- Gd2Mn2O7 (Ima2): r2SCAN meta-GGA largest atomic moment 6.85 μB, magnetisation 0.00 T, lead of parallel spins over the best other order -2 meV per magnetic atom
- B2 TmIr: r2SCAN meta-GGA (remark: 4f moments left out; the magnetic order is undecided) largest atomic moment 0.17 μB, magnetisation 0.00 T, size of the spin polarisation at Fermi level 0.00 %, lead of parallel spins over the best other order -3 meV per magnetic atom
- CsCeZnSe2S (Cmcm, No. 63): r2SCAN meta-GGA largest atomic moment 1.01 μB, magnetisation 0.00 T, lead of parallel spins over the best other order -1 meV per magnetic atom
- Ca2MnWO6 (P21/c): r2SCAN+U largest atomic moment 4.20 μB, magnetisation 0.00 T, lead of parallel spins over the best other order -7 meV per magnetic atom; vs experiment: ordered moment = 4.91 μB (for Mn, 1.9 K, neutron powder diffraction)
- Y5MnSi3 (Pbcm, No. 57): r2SCAN meta-GGA largest atomic moment 3.92 μB, magnetisation 0.14 T, size of the spin polarisation at Fermi level 38 %, lead of parallel spins over the best other order 7 meV per magnetic atom
- Ni3Pt7B (Cmcm): r2SCAN meta-GGA (remark: the magnetic order is undecided) largest atomic moment 1.04 μB, magnetisation 0.30 T, size of the spin polarisation at Fermi level 17 %, lead of parallel spins over the best other order 2 meV per magnetic atom
- YFe15InSi15O48 (P1, No. 1): r2SCAN+U (remark: the magnetic order is undecided) largest atomic moment 3.49 μB, magnetisation 0.05 T, lead of parallel spins over the best other order -3 meV per magnetic atom
- LiRh2O4 (P2/m, No. 10): r2SCANh (remark: the magnetic order is undecided) largest atomic moment 0.38 μB, magnetisation 0.00 T
- SrFe7Sc15InS32 (Cm, No. 8): HSE06 hybrid DFT (remark: the magnetic order is undecided) largest atomic moment 3.51 μB, magnetisation 0.04 T
- Nd7VO4Se8 (Pbam, No. 55): r2SCAN meta-GGA (remark: 4f moments left out; the magnetic order is undecided) largest atomic moment 1.48 μB, magnetisation 0.05 T, lead of parallel spins over the best other order 0.0 meV per magnetic atom
- Hf5BN3 (R-3m, No. 166): r2SCAN meta-GGA (remark: the magnetic order is undecided) largest atomic moment 0.04 μB, magnetisation 0.02 T, size of the spin polarisation at Fermi level 8 %
- vanadium(II) sulfide (P6_3/mmc, No. 194): r2SCAN+rVV10 largest atomic moment 2.19 μB, magnetisation 0.00 T, lead of parallel spins over the best other order -364 meV per magnetic atom
- GdAg9Au17 (Imm2, No. 44): r2SCAN meta-GGA (remark: the magnetic order is undecided) largest atomic moment 7.05 μB, magnetisation 0.00 T, size of the spin polarisation at Fermi level 0.00 %, lead of parallel spins over the best other order -1 meV per magnetic atom
- K4Ti7O14 (P2_1, No. 4): r2SCAN meta-GGA (remark: the magnetic order is undecided) largest atomic moment 0.50 μB, magnetisation 0.00 T, lead of parallel spins over the best other order 0.0 meV per magnetic atom
- Ni7FeO8 (Fm-3m): r2SCANh largest atomic moment 3.40 μB, magnetisation 0.16 T, lead of parallel spins over the best other order -113 meV per magnetic atom
- dicalcium ruthenate (P2_1/c, No. 14): r2SCAN meta-GGA largest atomic moment 1.12 μB, magnetisation 0.27 T, size of the spin polarisation at Fermi level 100 %, lead of parallel spins over the best other order 6 meV per magnetic atom; vs experiment: Ca2RuO4 (S-Pbca (insulating)): ordered moment = 1.3 μB (for Ru, neutron powder diffraction)
- Mn39Fe15GeB (P1): r2SCAN meta-GGA largest atomic moment 3.61 μB, magnetisation 0.00 T, size of the spin polarisation at Fermi level 0.00 %
- Hf2FeIr5B2 (P4/mbm, No. 127): r2SCAN meta-GGA largest atomic moment 3.24 μB, magnetisation 0.33 T, size of the spin polarisation at Fermi level 57 %, lead of parallel spins over the best other order 28 meV per magnetic atom
- Sc2Ni6B (Fm-3m, No. 225): r2SCAN meta-GGA (remark: the magnetic order is undecided) largest atomic moment 0.15 μB, magnetisation 0.09 T, size of the spin polarisation at Fermi level 50 %, lead of parallel spins over the best other order 3 meV per magnetic atom
- Ti3B5O (P-3m1, No. 164): r2SCAN meta-GGA (remark: the magnetic order is undecided) largest atomic moment 0.06 μB, magnetisation 0.03 T, size of the spin polarisation at Fermi level 19 %, lead of parallel spins over the best other order 1 meV per magnetic atom
- Ta3Co2Hg2 (I4/mmm, No. 139): r2SCAN meta-GGA largest atomic moment 1.65 μB, magnetisation 0.00 T, size of the spin polarisation at Fermi level 0.00 %, lead of parallel spins over the best other order -5 meV per magnetic atom
- Mn3FeNiBi2 (Ima2, No. 46): r2SCAN meta-GGA largest atomic moment 3.82 μB, magnetisation 1.34 T, size of the spin polarisation at Fermi level 23 %, lead of parallel spins over the best other order 42 meV per magnetic atom
- NaSr5Mn6O18 (P6_3/mcm, No. 193): r2SCAN meta-GGA largest atomic moment 2.31 μB, magnetisation 0.00 T, size of the spin polarisation at Fermi level 0.00 %, lead of parallel spins over the best other order -83 meV per magnetic atom
- BaYGe (Pnma, No. 62): r2SCAN meta-GGA largest atomic moment 0.24 μB, magnetisation 0.12 T, size of the spin polarisation at Fermi level 53 %
- Sc4AlN3 (Pmmn, No. 59): r2SCAN meta-GGA (remark: the magnetic order is undecided) largest atomic moment 0.29 μB, magnetisation 0.05 T, size of the spin polarisation at Fermi level 7 %
- Co2Au3Al3 (P4/mmm, No. 123): r2SCAN meta-GGA (remark: the magnetic order is undecided) largest atomic moment 0.85 μB, magnetisation 0.14 T, size of the spin polarisation at Fermi level 12 %, lead of parallel spins over the best other order 0.0 meV per magnetic atom
- LiNi16IrO18 (P312, No. 149): r2SCAN+U largest atomic moment 1.67 μB, magnetisation 0.14 T, lead of parallel spins over the best other order -94 meV per magnetic atom
- Ca7Cu16CoO32 (P1): r2SCAN+U (remark: the magnetic order is undecided) largest atomic moment 2.68 μB, magnetisation 0.06 T, lead of parallel spins over the best other order 0.0 meV per magnetic atom
- GdRhO3 (Pnma, No. 62): BEEF-vdW (remark: the magnetic order is undecided) largest atomic moment 6.80 μB, magnetisation 0.00 T, lead of parallel spins over the best other order -1 meV per magnetic atom
- Rh14Pt11Sn3 (C2/m, No. 12): r2SCAN meta-GGA (remark: the magnetic order is undecided) largest atomic moment 0.65 μB, magnetisation 0.00 T, size of the spin polarisation at Fermi level 0.00 %, lead of parallel spins over the best other order -3 meV per magnetic atom
- FeCo2C (P-3m1): r2SCAN meta-GGA largest atomic moment 2.84 μB, magnetisation 0.00 T, size of the spin polarisation at Fermi level 0.00 %, lead of parallel spins over the best other order -23 meV per magnetic atom
- FeTiMo15S31 (P1): r2SCAN meta-GGA (remark: the magnetic order is undecided) largest atomic moment 3.19 μB, magnetisation 0.04 T, size of the spin polarisation at Fermi level 0.00 %, lead of parallel spins over the best other order 0.0 meV per magnetic atom